GW (G0W0 from PBE) predicts that ordered In$_{0.5}$Ga$_{0.5}$Se [P6$_{3}$mc, no. 186] has a calculated lowest direct band-gap energy E$_{dir}$ of 1.117 eV.

PBE+D3(BJ) predicts that ordered AlSe$_{0.5}$S$_{0.5}$ [P3m1, no. 156] (+4.5% (0001) biaxial strain) has a calculated lowest direct band-gap energy E$_{dir}$ of 1.427 eV.

PBE+D3 gives SnCN$_{2}$H$_{5}$Br$_{3}$ [Amm2, no. 38] a calculated lowest direct band-gap energy E$_{dir}$ of 0.849 eV.

GW (G0W0 from LDA) gives rock-salt SrSe [Fm-3m] a calculated lowest direct band-gap energy E$_{dir}$ of 3.974 eV. Experimentally, it has a smallest direct gap of 4.47 eV (single crystal, optical spectra).

GW (G0W0 from PBE) predicts that 1T-SnS$_{2}$ (under uniaxial strain of -0.5% in the [1-100] direction) has a calculated lowest direct band-gap energy E$_{dir}$ of 2.644 eV. In experiments on unstrained SnS2 (P-3m1), the smallest direct gap is 2.88 eV (optical measurement).

GW (G0W0 from PBE) predicts that ordered Cd$_{0.5}$Zn$_{0.5}$S [P3m1, no. 156] (under uniaxial strain of +2% in the [0001] direction) has a calculated lowest direct band-gap energy E$_{dir}$ of 2.294 eV.

HSE06@PBE gives Ga$_{2}$B$_{2}$N$_{3}$As [Pmm2, no. 25] (external pressure of 6 GPa) a calculated lowest direct band-gap energy E$_{dir}$ of 1.999 eV.

PBEsol gives Ga$_{5}$BAs$_{6}$ [Pmm2, no. 25] a calculated lowest direct band-gap energy E$_{dir}$ of 0.513 eV.

HSEsol gives 2H-AgGaO$_{2}$ a calculated lowest direct band-gap energy E$_{dir}$ of 3.466 eV. As measured, AgGaO2 (β, cristobalite structure, Pna21) has a band gap of 2.18 eV.

r2SCAN predicts that a sheet of Mo2SSe3 has a calculated lowest direct band-gap energy E$_{dir}$ of 1.715 eV.

PBE0@PBE predicts that Hf2GeSiO8 [I-4m2] (on the lattice of Hf2SnSiO8) has a calculated lowest direct band-gap energy E$_{dir}$ of 6.919 eV.

PBE0@PBE gives Sr2ZnMoO6 [Fm-3m] (+2.25% biaxial strain in the (110) plane) a calculated lowest direct band-gap energy E$_{dir}$ of 4.805 eV.

PBE0@PBE gives HgF2 [Fm-3m] (at 2.5 GPa) a calculated lowest direct band-gap energy E$_{dir}$ of 3.728 eV.

GW (G0W0 from PBE) predicts that Ga3AlAs4 [P-4m2] (+1% biaxial strain in the (001) plane) has a calculated lowest direct band-gap energy E$_{dir}$ of 1.291 eV. Experimentally, Ga0.75Al0.25As (alloy, F-43m) has a band gap of 1.81 eV (film, 300 K, direct, reflectivity).

PBEsol predicts that a sheet of Bi4SSe3Te2 has a calculated lowest direct band-gap energy E$_{dir}$ of 1.048 eV.

PBE0@PBE gives ordered W$_{0.5}$Mo$_{0.5}$Se$_{2}$ [P-6m2, no. 187] (under uniaxial strain of -1.5% in the [0001] direction) a calculated lowest direct band-gap energy E$_{dir}$ of 2.618 eV. When unstrained W0.5Mo0.5Se2 (alloy, P63/mmc) is measured, the smallest direct gap is 1.56 eV (optical absorption at room temperature).

PBEsol predicts that Y$_{2}$Al$_{3}$B$_{3}$N$_{8}$ [Pm, no. 6] has a calculated lowest direct band-gap energy E$_{dir}$ of 1.305 eV.

GW (G0W0 from PBEsol) predicts that LiNbO$_{3}$ [Amm2, no. 38] has a calculated lowest direct band-gap energy E$_{dir}$ of 5.131 eV. When LiNbO3 (R3c) is measured, the smallest direct gap is 4.0 eV (single crystal, 298 K, direct transition).

PBEsol predicts that In5GaP6 [P-4m2] has a calculated lowest direct band-gap energy E$_{dir}$ of 0.641 eV.

LDA predicts that chalcopyrite MgSiAs$_{2}$ has a calculated lowest direct band-gap energy E$_{dir}$ of 1.085 eV. Experimentally, it has an optical gap of 1.83 eV (at an unstated temperature).

PBEsol predicts that SnO$_{2}$ [P3$_{2}$21, no. 154] (same cell size and shape as TiO$_{2}$) has a calculated lowest direct band-gap energy E$_{dir}$ of 1.972 eV. Experiment gives unstrained SnO2 (rutile, P42/mnm) a band gap of 3.8 eV (powder, UV-vis-NIR diffuse reflectance).

B3LYP gives Zr2SSe3 [P3m1] a calculated lowest direct band-gap energy E$_{dir}$ of 2.002 eV.

PBEsol predicts that ScInAlN$_{3}$ [Imm2, no. 44] (ε = +2.4% along [001], all other strain components zero) has a calculated lowest direct band-gap energy E$_{dir}$ of 1.842 eV.

RPBE gives Sr$_{4}$CuCoN$_{4}$ [C2/m, no. 12] (+0.5% (001) biaxial strain) (remark: doubtful: the gap is so narrow that the bands may be crossed or inverted) a calculated lowest direct band-gap energy E$_{dir}$ of 0.184 eV.

PBEsol predicts that Al3GaN4 [Pm-3m] (at 4 GPa) has a calculated lowest direct band-gap energy E$_{dir}$ of 2.078 eV. Experiment gives Al0.75Ga0.25N (alloy, wurtzite, P63mc) a band gap of 5.25 eV (film, 300 K, deep-UV photoluminescence).

PBEsol gives chalcopyrite AgGaS$_{2}$ (+3% (001) biaxial strain) a calculated lowest direct band-gap energy E$_{dir}$ of 0.735 eV. Experiment gives unstrained AgGaS2 (I-42d) a band gap of 2.7 eV (77 K, photoluminescence excitation).

PW91 predicts that GaAlN2 [P3m1] has a calculated lowest direct band-gap energy E$_{dir}$ of 2.884 eV.

HSE06@PBE gives GeSi$_{2}$N$_{4}$ [P2$_{1}$/m, no. 11] (under uniaxial strain of +1% in the [001] direction) a calculated lowest direct band-gap energy E$_{dir}$ of 5.049 eV.

PBEsol0 predicts that Pb$_{2}$ZrTiO$_{6}$ [Pmm2, no. 25] has a calculated lowest direct band-gap energy E$_{dir}$ of 4.294 eV.

HSE06@PBE gives a sheet of Zn2PBr (-0.75% uniaxial strain along a shortest lattice vector) a calculated lowest direct band-gap energy E$_{dir}$ of 1.200 eV.

HSE06@PBE gives ZnGa$_{2}$Se$_{4}$ [Ama2, no. 40] a calculated lowest direct band-gap energy E$_{dir}$ of 1.742 eV. In experiments on ZnGa2Se4 (defective stannite, I-42m), the band gap is 2.44 eV (single crystal, 0 K, temperature-dependent optical absorption).

SCAN gives Mg$_{2}$ZnO$_{3}$ [P-3m1, no. 164] ((11-20) biaxial strain, ε$_{∥}$ = +1%, ε$_{⊥}$ = 0) a calculated lowest direct band-gap energy E$_{dir}$ of 3.696 eV.